Computed values

With LDA, we obtain for PtNi4 (No. 139) a volume per atom of 11.1 A^3/atom.
Calculations on ZrCr6Ge6 (No. 191) (-1.5% [0001] uniaxial strain) with PET-OMat-S (machine-learned potential) yield a volume per atom of 14.0 A^3/atom.
Calculations on ordered TiTe1.25S0.75 (No. 8) with rVV10 yield a volume per atom of 25.3 A^3/atom.
Calculations on C18H10Te2 (No. 14) with vdW-DF3-opt2 yield a volume per atom of 11.2 A^3/atom.
Calculations on Mo2V2C3 (No. 160) (P = 8 GPa) with r2SCAN yield a volume per atom of 10.2 A^3/atom.
Calculations on CS2 (No. 205) ((001) biaxial strain, ε = +0.8%) with SevenNet-l3i5+D3(BJ) (machine-learned potential) yield a volume per atom of 25.9 A^3/atom.
With r2SCAN, we obtain for Cs2SnCl3Br (No. 107) a volume per atom of 39.1 A^3/atom.
With r2SCAN, we obtain for V5Se2S2 (C2/m) (+2.4% biaxial strain in the (001) plane) a volume per atom of 15.4 A^3/atom.
With PBEsol, we obtain for Ga4AlBN6 (R3) a volume per atom of 10.1 A^3/atom.
With PBEsol, we obtain for Ba2CrNbO6 (No. 225) (remark: not the ground state) a volume per atom of 12.7 A^3/atom.
Calculations on RbPbBi (No. 186) with r2SCAN yield a volume per atom of 42.8 A^3/atom.
With r2SCAN, we obtain for YLuSn (No. 129) a volume per atom of 28.0 A^3/atom.
With vdW-DF2, we obtain for Cs2InF5 (No. 123) a volume per atom of 24.8 A^3/atom.
With r2SCAN+D3(BJ), we obtain for ordered GaPSe1.5Te1.5 (No. 10) a volume per atom of 23.5 A^3/atom.
With PBEsol, we obtain for IrCu4Ag (No. 156) a volume per atom of 12.9 A^3/atom.
Calculations on Sr4ZnCdO6 (C2/m) with HSE06 yield a volume per atom of 15.7 A^3/atom.
Calculations on Pb3SrTa2O9 (P-3m1) with r2SCAN yield a volume per atom of 15.8 A^3/atom.
Calculations on AuCdGa2 (No. 63) with r2SCAN yield a volume per atom of 19.0 A^3/atom.
Calculations on Ta3Sn (No. 223) ((110) biaxial strain, ε = +2%) with PBEsol yield a volume per atom of 18.5 A^3/atom. In the lab, unstrained Ta3Sn (Pm-3n) shows a volume of 18.36 Å³/atom (diffraction).
With HSE06, we obtain for Co2WSi3 (No. 115) a volume per atom of 13.2 A^3/atom.
Calculations on Ca5Bi2OSe (No. 123) with r2SCAN yield a volume per atom of 27.0 A^3/atom.
Calculations on TaTiNb5Pd (Immm) (-1.2% uniaxial strain along [100]) with r2SCAN yield a volume per atom of 17.3 A^3/atom.
Calculations on Ag9Al5Si (R3) with HSE06 yield a volume per atom of 18.1 A^3/atom.
With HSE06, we obtain for Sr4Cd5La (No. 123) a volume per atom of 33.2 A^3/atom.